BaNi2V2O8 (R-3): calculated and measured properties

Lattice constant c
- expt.: 22.33 Å (diffraction)
- expt.: 22.345 Å (diffraction)
- expt.: 22.3 Å
- calculated, HSE06 hybrid DFT: 23.01 Å
- calculated, PBE+U: 22.98 Å
- calculated, DFT (PBEsol): 22.59 Å

Néel temperature
- expt.: 50 K (approximate onset of long-range order)
- expt.: 48 K (for Ni, of the Ni moments, on a single crystal)
- calculated, r2SCAN+U: 30 K

Lattice constant a
- expt.: 5.029 Å (diffraction)
- expt.: 5.028 Å
- expt.: 5.037 Å (diffraction)
- calculated, PBE+U: 5.084 Å
- calculated, HSE06 hybrid DFT: 5.006 Å
- calculated, DFT (PBEsol): 4.941 Å